We ran DFT-HSE06 on At5K4Na(11-20) (space group No. 166) (5.0 Å thick film) and found that its calculated minimum direct band gap is 3.919 eV.

When Ni3Sn2Zr2(11-20) (space group No. 160) (10.9 Å thick film) is calculated with r2SCAN+rVV10, the work function φ is 4.20 eV.

When a neutral C interstitial in AuCu14Zn (space group Amm2) (48-atom cell, from the pure elements) is calculated with DFT-PBEsol, the ΔE_f is 2.36 eV.

When Ga5P4Sb(100) (space group No. 82) (8.8 Å thick film) is calculated with DFT-r2SCAN, the ionization potential is 4.94 eV.

When an As-on-P substitution (As_{P}) (site 4 of 4) in P4Zr7 (space group No. 2) (substituted fraction x = 1/16) is calculated with WC, the density of states within about 0.4 eV of the Fermi energy is 0.696 states/eV per atom.

When Fe2Ni2PdPt(101) (space group No. 123) (5.1 Å thick film) is calculated with DFT-PBEsol, the γ_surf is 2.30 J m-2.

When B8 BaO(11-20) (3.7 Å thick film) is calculated with SCAN+rVV10, the calculated band gap is 1.40 eV. In experiments on bulk BaO (rocksalt, Fm-3m), the band gap is 4.0 eV.

We ran r2SCAN+rVV10 on Ge substituting for Al in MnIr3Al2 (space group P-3m1) (1 in 12) and found that its substitutional energy is 1.67 eV.

We ran HISS on a (010)-oriented slab of GaNaO2 (roughly 7 Å in thickness, outermost Na sites occupied by K) and found that its calculated minimum direct band gap is 4.838 eV.

We ran DFT-PBEsol on a (111) film of PdIn2 (about 7 Å thick) (remark: doubtful) and found that its density of states within about 0.2 eV of the Fermi energy is 0.552 states/eV per atom.

When Co8Ge3Si5 (space group R3) is calculated with DFT-r2SCAN, the calculated E_LUMO − E_HOMO is 0.000 eV.

We ran DFT (LDA) on a Ti-on-Al substitution (Ti_{Al}) (next to 1 Cl) in Al2ClITe2 (space group No. 8) (substituted fraction x = 1/12) (remark: doubtful: it includes the strain energy of another functional's geometry) and found that its substitutional energy is 0.35 eV.

When GaN3Y4 (space group No. 194) is calculated with mBEEF, the density of states within about 0.4 eV of the Fermi energy is 0.226 states/eV per atom.

We ran DFT-r2SCAN on S substituting for N in Nb2WCN2 (space group P-6m2) (1 in 8) and found that its substitutional energy is 2.12 eV.

When AuCu3Zn4 (space group No. 123) is calculated with EV93, the density of states within about 0.4 eV of the Fermi energy is 0.250 states/eV per atom.

When AsClSr2(11-20) (space group No. 166) (11.1 Å thick film) is calculated with r2SCAN+D3(BJ)+SOC, the EA is 2.43 eV.

When AgPt2Zn2(100) (space group No. 127) (3.7 Å thick film) is calculated with DFT-PBEsol, the work function φ is 4.96 eV.

We ran r2SCAN+SOC on Pt4Cd3Al (space group Fmmm) and found that its density of states within about 0.4 eV of the Fermi energy is 0.245 states/eV per atom.

We ran DFT (LDA) on honeycomb IrLi2O3(010) (4.2 Å thick film) and found that its calculated band gap is 0.00 eV. Experiment gives bulk IrLi2O3 (C2/m) a band gap of 0.34 eV (optical conductivity onset).

When an In-on-Fe substitution (In_{Fe}) in Heusler Co2FeSi (substituted fraction x = 1/8) is calculated with HSEsol, the density of states within about 0.4 eV of the Fermi energy is 0.118 states/eV per atom, the spin polarization near the Fermi level is 96.60 %, the total magnetization of the cell is 43 μ_B and the maximum spin magnetic moment on a single atom is 3.286 μ_B.

When Ge2S4SiSnTe4 (space group No. 3) is calculated with DFT-PBEsol, the orientationally averaged effective hole mass (harmonic average) is 0.739 m_e and the enthalpy of mixing ΔH_mix from the P-4 end members SnGe2SiTe8 and SnGe2SiS8 is 18.05 meV atom⁻¹.

We ran DFT-HSE06 on a neutral Ga-on-P antisite (Ga_{P}) in As5Ga7P2 (space group No. 119) (relative to the pure elements, supercell of 28 atoms) (remark: doubtful: it includes the strain energy of another functional's geometry) and found that its ΔE_f is 2.86 eV.

When an Ir-on-Ge substitution (Ir_{Ge}) in Co7Ge6Ti4 (space group No. 229) (substituted fraction x = 1/12) is calculated with DFT-r2SCAN, the substitutional energy is 0.79 eV.

When AuLaSn(11-20) (space group No. 186) (4.8 Å thick film) is calculated with DFT-HSE06, the ionization potential is 3.65 eV.

When a (001)-oriented slab of Hf2Sn (roughly 14 Å in thickness, outermost Hf sites occupied by Nb) is calculated with DFT-r2SCAN, the density of states within about 0.2 eV of the Fermi energy is 1.012 states/eV per atom.

When a neutral Sr-on-Au antisite in SrPd3Au2 (space group P6/mmm) (36-atom cell, from the pure elements) is calculated with PET-OMat-S (machine-learned potential), the ΔE_f is 0.15 eV.

When SnPt4Se10 (space group P-3m1) is calculated with r2SCAN+D3(BJ), the cell parameter a is 3.745 angstrom and the lattice parameter c is 27.22 angstrom.

When AuLaSSrTe2(010) (space group No. 63) (21.6 Å thick film) is calculated with DFT (LDA), the calculated band gap is 0.58 eV.

We ran DFT-r2SCAN on Cu3Ga2Y (space group No. 194) and found that its density of states within about 0.4 eV of the Fermi energy is 0.403 states/eV per atom.

When a (100)-oriented slab of EuFSbZn (roughly 8 Å in thickness, outermost Sb sites occupied by P) is calculated with DFT-PBEsol, the net spin moment is 1.75 μB/atom.

We ran PET-MAD-S 1.6 (machine-learned potential) on AlIr2W(110) (space group No. 123) (4.0 Å thick film) and found that its γ_surf is 2.90 J m-2.

We ran MS0 on a neutral As vacancy defect (Vac_{As}) (site 4 of 4) in Al2As3Ga2P (space group No. 8) (relative to the pure elements, supercell of 32 atoms) (remark: doubtful: it includes the strain energy of another functional's geometry) and found that its ΔE_f is 4.26 eV.